DFT results

GGA-PBEsol gives PbCdSeTe [P-4m2] a CBM effective mass of 0.26 m_0.

TASK predicts that rhombohedral ordered Mg$_{0.4}$Cd$_{0.6}$S$_{0.6}$Te$_{0.4}$ [R3m, rhombohedral] has a CBM effective mass of 0.27 m_0.

PET-OMat-S (machine-learned potential) predicts that Ti8Si2C3N [Cm] has an average volume per atom of 12.6 Å³/atom.

MACE-MPA-0 (machine-learned potential) gives orthorhombic Ba$_4$Ga$_3$Si [Pmm2, orthorhombic] a wavenumber of the lowest-lying optical phonon at the Brillouin zone centre (negative if imaginary) of 19.51 1/cm.

GGA-PBEsol gives CoPd3 [R-3m] (at 10 GPa) (remark: doubtful) a magneto-crystalline anisotropy energy per atom (positive values indicate an easy axis) of 0.188 meV/atom and a magnetocrystalline anisotropy energy density (positive for an easy axis) of 2.293 MJ/m³. Experimentally, Co0.25Pd0.75 (alloy, Fm-3m) has a magnetic anisotropy constant of 0.07 MJ/m³ (perpendicular film anisotropy Ku = MsHk/2, 50 nm sputtered film on MgO seed, nominal composition, approximate).

TPSS predicts that hexagonal Mg$_2$PtAl [P6$_3$/mmc, hexagonal] has a theoretical energy gap of 0.00 eV.

GGA-PBEsol gives NaSrTiNbO6 [F-43m] a CBM effective mass of 0.46 m_0.

optPBE-vdW gives rhombohedral ordered Sn$_{0.2}$Ge$_{0.8}$Se$_{0.8}$Te$_{0.2}$ [R3m, rhombohedral] a theoretical energy gap of 0.40 eV.

GGA-PBEsol gives monoclinic ordered Mg$_{0.5}$Zn$_{0.5}$MoO$_4$ [P2, monoclinic] a static dielectric constant of 18.0.

GAM gives monoclinic AuAg$_2$Sn$_4$ [C2/m, monoclinic] a theoretical energy gap of 0.00 eV.

HSE12 predicts that rhombohedral Na$_4$CuBr$_5$ [R3m, rhombohedral] has a theoretical smallest valence-to-conduction band gap at the same k-point of 3.454 eV.

GGA-PBEsol predicts that tetragonal HfMnRhFe [P$\bar{4}$2m, tetragonal] has a formation energy per atom of -0.26 eV per atom.

HSE06 hybrid DFT gives Ta3NbO6 [P-1] (+1.2% uniaxial strain along [100]) a theoretical energy gap of 0.90 eV.

rev-vdW-DF2 gives monoclinic ordered SnS$_{1.5}$Se$_{0.5}$ [C2/m, monoclinic] an energy relative to the P$\bar{1}$ ordering of -0.597 meV/atom.

BLYP gives cubic MgMnRh$_2$ [Fm$\bar{3}$m, cubic] (remark: not the ground state) an average volume per atom of 15.2 Å³/atom.

HSE06 hybrid DFT gives orthorhombic Sn$_2$Si$_4$C$_3$Ge$_3$ [Pmm2, orthorhombic] (biaxially strained by -1% in the (010) plane) a theoretical energy gap of 0.00 eV.

GGA-PBEsol predicts that rhombohedral NiNa$_2$Mn$_2$O$_6$ [R3, rhombohedral] has a theoretical energy gap of 0.98 eV.

DFT-LDA predicts that orthorhombic Sr$_2$SiS$_4$ [Ama2, orthorhombic] (remark: doubtful: it includes the strain energy of another functional's geometry) has a formation energy per atom of -1.69 eV per atom.

GGA-PBEsol predicts that monoclinic Pt$_3$Ni$_4$Sn [C2/m, monoclinic] has a D(E) averaged from about 0.2 eV below to about 0.2 eV above E$_F$ of 1.376 states/eV per atom.

GGA-PBEsol predicts that B2 MnPd [Pm$\bar{3}$m, cubic] (ε$_{biax}$ = -3% in the (111) plane, all other strains zero) (remark: not the ground state) has a D(E) averaged from about 0.2 eV below to about 0.2 eV above E$_F$ of 0.616 states/eV per atom, a spin polarization P close to the Fermi level of -58.60 %, a maximum atom-resolved spin moment of 3.833 μ_B, a strain energy E$_s$ of 32.91 meV/atom and an average of the two in-plane principal stresses (tension taken as positive) of -13.10 GPa. As measured, unstrained MnPd (CuAuI type, P4/mmm) has an ordered moment of 4.4 μB (for Mn, 298 K, neutron diffraction).

r2SCAN meta-GGA gives tetragonal HfZnPd$_6$ [P4/mmm, tetragonal] (remark: doubtful: the average over energy may be far from the value at the Fermi level itself, and can even change the other way) a D(E) averaged from about 0.4 eV below to about 0.4 eV above E$_F$ of 0.598 states/eV per atom.

GGA-PBEsol predicts that orthorhombic ordered Hf$_{0.25}$Zr$_{0.5}$Ti$_{0.25}$S$_2$ [C222, orthorhombic] has a theoretical energy gap of 0.00 eV.

WC gives θ-Al$_2$O$_3$ ([100]–[010] shear strain: +3.38%) a theoretical energy gap of 4.41 eV. In experiments on unstrained Al2O3 (θ, C2/m), the band gap is 7.4 eV.

DFT-LDA gives CoSb2O6 [P-31m] an average volume per atom of 11.0 Å³/atom. Measurements on CoSb2O6 (P42/mnm) find a volume of 11.14 Å³/atom (diffraction).

MS2 predicts that cubic YIn$_3$N$_4$ [Pm$\bar{3}$m, cubic] has a D(E) averaged from about 0.2 eV below to about 0.2 eV above E$_F$ of 0.085 states/eV per atom.

r2SCAN meta-GGA gives tetragonal ordered MgZr$_{0.5}$Ti$_{0.5}$Pd$_2$Bi$_2$ [I$\bar{4}$, tetragonal] an average volume per atom of 22.2 Å³/atom.

MACE-MPA-0 (machine-learned potential) predicts that orthorhombic SbAlPAs [Pmm2, orthorhombic] has a wavenumber of the lowest-lying optical phonon at the Brillouin zone centre (negative if imaginary) of -43.89 1/cm.

rev-vdW-DF2 gives trigonal SnV$_2$S$_5$Te [P3m1, trigonal] (biaxially strained by +1% in the (0001) plane) an average volume per atom of 20.0 Å³/atom.

PET-OMat-S (machine-learned potential) gives Sn2Pb9Si5 [R3m] a formation energy per atom of 0.35 eV per atom.

r2SCAN meta-GGA predicts that monoclinic GeTiO$_4$ [C2, monoclinic] (in the unit cell of GeSiO$_4$) has a CBM effective mass of 1.79 m_0.

r2SCAN+D3(BJ) predicts that monoclinic C$_6$H$_9$N$_3$S$_2$ [P2$_1$, monoclinic] (biaxially strained by +1.2% in the (001) plane) (remark: doubtful) has a harmonic average of the effective mass of holes over crystal directions of 7.650 m_0.

r2SCAN meta-GGA predicts that monoclinic Ca$_4$Au$_2$S [P2$_1$/m, monoclinic] has a D(E) averaged from about 0.4 eV below to about 0.4 eV above E$_F$ of 0.496 states/eV per atom.